{"formula": "chalcopyrite CuInS2", "sg": "I-42d", "experimental value": "formation enthalpy = -221.7 kJ/mol", "xc": "PBEsol", "formation energy [eV/atom]": -0.52}
{"formula": "BeSb2Sn", "case": "(110) thin film, film thickness ~11 Å, plane indexed on the ordered lattice, P replacing the outermost Sb atoms", "xc": "r2SCAN", "electron affinity [eV]": 4.73}
{"formula": "tetragonal Au2Nb", "sg": "I4/mmm, no. 139", "case": "neutral antisite Au on the Nb sublattice (Au_Nb), 27-atom supercell, Nb-rich conditions", "xc": "LDA", "remark": "doubtful: it includes the strain energy of another functional's geometry", "formation energy [eV]": 1.20}
{"formula": "cubic AlGa6InN8", "sg": "F-43m, no. 216", "case": "neutral N vacancy (V_N) (next to 1 Al and 3 Ga), simulation box of 32 atoms", "xc": "r2SCAN", "remark": "doubtful: the moment doesn't fit the electron count, so bands are partly filled on this k-mesh", "net spin moment of the cell [μB]": 0.777, "largest spin moment on one atom [μB]": 0.117}
{"formula": "tetragonal Al2IrTi", "sg": "I-4m2, no. 119", "xc": "PBEsol", "volume [Å³/atom]": 14.5}
{"formula": "tetragonal Cu2LiSe4Ta", "sg": "P-42m, no. 111", "xc": "PBEsol", "mean electron effective mass [m_e]": 0.93}
{"formula": "trigonal C2N4Nb5W", "sg": "P3m1, no. 156", "case": "neutral Nb vacancy (V_Nb) (site 4 of 5), 48-atom supercell, elemental reference states", "xc": "rev-vdW-DF2", "remark": "doubtful: it includes the strain energy of another functional's geometry", "formation energy [eV]": 4.18}
{"formula": "hashemite (barium chromate)", "case": "(100)-oriented surface, t_film = 13.5 Å", "xc": "r2SCAN", "electron affinity [eV]": 2.95}
{"formula": "tetragonal GeHf2", "sg": "I4/mcm, no. 140", "case": "Re dopant on a Hf site (Re_Hf), on 1 of 16 sublattice sites", "xc": "HSE06", "remark": "doubtful: it includes the strain energy of another functional's geometry", "substitution energy [eV]": 1.60}
{"formula": "(001)-oriented tetragonal GeMnSc surface", "sg": "P4/nmm, no. 129", "case": "t_film = 13.4 Å", "xc": "PBEsol+DMFT", "largest lasting moment of a d shell in the paramagnet [μB]": 2.267, "largest instantaneous moment of a d shell [μB]": 2.807}
{"formula": "monoclinic C7Mo2NbTa4", "sg": "Cm, no. 8", "case": "W dopant on a Mo site (W_Mo) (site 1 of 2), on 1 of 6 sublattice sites", "xc": "HSE06", "density of states within about 0.4 eV of the Fermi level [states/eV per atom]": 0.283}
{"formula": "(001)-oriented orthorhombic CoFeNi surface", "sg": "Pnma, no. 62", "case": "t_film = 3.7 Å", "xc": "HISS", "remark": "doubtful: it includes the strain energy of another functional's geometry", "surface energy [J/m2]": 1.33}
{"formula": "cubic BaInSr", "sg": "F-43m, no. 216", "xc": "PBEsol", "lowest optical phonon at the zone centre (negative if imaginary) [cm⁻¹]": 89.11}
{"formula": "hexagonal RuTe2Zr6", "sg": "P-62m, no. 189", "xc": "PBEsol", "density of states within about 0.4 eV of the Fermi level [states/eV per atom]": 0.807, "shear modulus (Hill average) [GPa]": 60.44, "Young's modulus (Hill average) [GPa]": 156.3, "elastic constant C11 [GPa]": 202.7, "elastic constant C12 [GPa]": 92.03, "elastic constant C13 [GPa]": 90.12}
{"formula": "tetragonal zinc silicate", "sg": "I-42m, no. 121", "experimental value": "Zn2SiO4 (willemite, R-3): formation enthalpy = -1584 kJ/mol (298 K)", "xc": "SCAN", "remark": "doubtful: it includes the strain energy of another functional's geometry", "formation energy [eV/atom]": -2.27}
{"formula": "(101)-oriented tetragonal Cr2MoW3 surface", "sg": "P4/mmm, no. 123", "case": "t_film = 8.7 Å", "xc": "PBEsol", "calculated band gap [eV]": 0.00}
{"formula": "yttria", "case": "(001) thin film, thickness ~13 Å, Gd replacing the outermost Y atoms", "xc": "HSE06", "largest spin moment on one atom [μB]": 6.873}
{"formula": "orthorhombic Co2Ni3Pt", "sg": "Amm2, no. 38", "xc": "EAM (force field)", "bulk modulus [GPa]": 190}
{"formula": "tetragonal silver zinc phosphate", "sg": "I-4, no. 82", "xc": "PBEsol", "remark": "doubtful", "hole mass (harmonic mean over directions) [m_e]": 3.969}
{"formula": "(101)-oriented tetragonal Pt4RuW5 surface", "sg": "P4/mmm, no. 123", "case": "t_film = 10.8 Å", "xc": "LDA", "remark": "doubtful: it includes the strain energy of another functional's geometry", "surface energy [J/m2]": 3.58}
{"formula": "(101)-oriented tetragonal BiCu2Sc2 surface", "sg": "P4/mbm, no. 127", "case": "t_film = 10.0 Å", "xc": "HISS", "remark": "doubtful: it includes the strain energy of another functional's geometry", "surface energy [J/m2]": 1.29}
{"formula": "monoclinic PtS4Se2Ta2", "sg": "C2/m, no. 12", "case": "two-dimensional (2D) nanosheet, 1L", "xc": "r2SCAN+D3(BJ)", "work function [eV]": 5.26}
{"formula": "tetragonal GaMn3Pt12", "sg": "P4/mmm, no. 123", "xc": "LDA", "remark": "doubtful", "net spin moment of the cell [μB]": 12.32}
{"formula": "L10 MnPt", "experimental value": "ordered moment = 4.3 μB (powder, for Mn, 295 K, neutron diffraction)", "xc": "PBEsol", "density of states within about 0.4 eV of the Fermi level [states/eV per atom]": 0.652, "largest spin moment on one atom [μB]": 3.498}
{"formula": "Ti3Cu4Al", "sg": "Pmm2", "case": "Ni substituting for Cu (site 3 of 3), 1 in 16", "xc": "r2SCAN", "density of states within about 0.4 eV of the Fermi level [states/eV per atom]": 0.652}
{"formula": "tetragonal BaSr3Zn2", "sg": "P4mm, no. 99", "case": "La dopant on a Sr site (La_Sr) (13-fold site), on 1 of 12 sublattice sites", "xc": "HSEsol", "density of states within about 0.4 eV of the Fermi level [states/eV per atom]": 0.745}
{"formula": "rhombohedral C2TaTi3", "sg": "R-3m, no. 166", "case": "Ge dopant on a C site (Ge_C) (next to 6 Ti), on 1 of 8 sublattice sites", "xc": "r2SCAN", "substitution energy [eV]": 3.66}
{"formula": "K2Rh2SeS3", "sg": "Cm", "xc": "r2SCAN", "transverse speed of sound in a polycrystal [km/s]": 2.862, "elastic Debye temperature [K]": 344.1}
{"formula": "trigonal Cd2CsKSb2", "sg": "P-3m1, no. 164", "case": "neutral antisite Sb on the Cd sublattice (Sb_Cd), simulation box of 24 atoms", "xc": "DD-r2SCANH", "remark": "doubtful", "net spin moment of the cell [μB]": 0.500, "largest spin moment on one atom [μB]": 0.149}
{"formula": "monoclinic CrGaSe3", "sg": "P2_1/m, no. 11", "case": "two-dimensional (2D) nanosheet, N = 2 layers", "xc": "LDA", "net magnetic moment [μB/atom]": 0.60}
{"formula": "B11 TiAu", "sg": "P4/nmm", "case": "Na substituting for Ti, 25% Na", "xc": "r2SCAN", "lattice constant a [Å]": 3.467, "lattice constant c [Å]": 5.886, "mean distance from the doped site to its 14 nearest neighbours [Å]": 3.064, "change in volume per atom [%]": 5.077}
{"formula": "(010)-oriented orthorhombic AlIrLa surface", "sg": "Pnma, no. 62", "case": "t_film = 6.4 Å", "xc": "optPBE-vdW", "density of states within about 0.2 eV of the Fermi level [states/eV per atom]": 0.603}